First-principles data

When ordered Ga0.75Al0.25As in Cm is calculated with PBEsol+D3 (remark: doubtful: it includes the strain energy of another functional's geometry), the formation energy from the elements is -0.33 eV per atom.
We ran MACE-MPA-0 (machine-learned potential) on Hf4AlCN4 in I4mm and found that its cell volume per atom is 11.4 Å³ per atom.
When BiSb3Se3 in R-3m is calculated with optPBE-vdW, the cell volume per atom is 30.5 Å³ per atom.
When Ba3O in Cmme is calculated with MACE-MPA-0 (machine-learned potential), the formation energy from the elements is -1.30 eV per atom.
When Y2LaScS6 in C2/m is calculated with DFT (PBEsol), the average distance from the La site to its 6 nearest neighbors is 2.824 Å.
We ran DFT (r2SCAN) on nickel(II) orthosilicate spinel (at 5 GPa) and found that its directional harmonic mean hole mass ⟨1/m_h*⟩⁻¹ is 1.353 mₑ and its largest single-site spin moment (m_max) is 1.659 Bohr magnetons. Measurements on Ni2SiO4 (Pnma) at ambient pressure find an ordered moment of 2.08 μB (for Ni, 2 K, neutron powder diffraction).
When Ti5Co6Cu in Immm is calculated with EAM (force field) (remark: doubtful: it relaxed to a cell whose proportions differ from the given one's by over 8%), the cell volume per atom is 13.7 Å³ per atom.
When YIn2AlAs4 in I4/mmm is calculated with PET-MAD-S 1.6 (machine-learned potential), the C44 is 22.37 GPa, the ν_H is 0.314, the longitudinal acoustic velocity (polycrystalline average) is 4.462 km s⁻¹, the polycrystalline shear wave velocity is 2.324 km s⁻¹ and the Debye temperature Θ_D from the average sound velocity is 273.7 K.
When Fe2Pd3Ni3 in Pmmm (-3% biaxial strain in the (001) plane) is calculated with DFT (PBEsol), the strain-induced change in total energy is 20.34 meV/atom and the mean in-plane normal stress in the tension-positive convention is -9.139 GPa.
We ran vdW-DF3-opt2 on K2NbBr2I4 in I4/mmm and found that its formation energy from the elements is -1.33 eV per atom.
When TiPd2Ag4 in C2/m is calculated with WC, the DOS near E_F (about ±0.2 eV) is 0.476 states/eV per atom.
When PdPt4Ni3 in I4/mmm is calculated with BEEF-vdW, the DOS near E_F (about ±0.2 eV) is 1.342 states/eV per atom, the spin polarisation near the Fermi level is -49.34 % and the largest single-site spin moment (m_max) is 0.834 Bohr magnetons.
When SeOCl2 in P2_1/m (at 1 GPa) is calculated with BLYP+D3, the cell volume per atom is 22.1 Å³ per atom.
When AgScSe2 in P42/m is calculated with DFT (PBEsol), the formation energy from the elements is -0.85 eV per atom.
When Nb11Mo in Immm is calculated with hybrid DFT (HSE06), the formation energy from the elements is -0.02 eV per atom.
We ran DFT (LDA) on C14H22CuN4 in P-1 (at 0.5 GPa) (remark: doubtful) and found that its electron effective mass m* is 4.70 mₑ.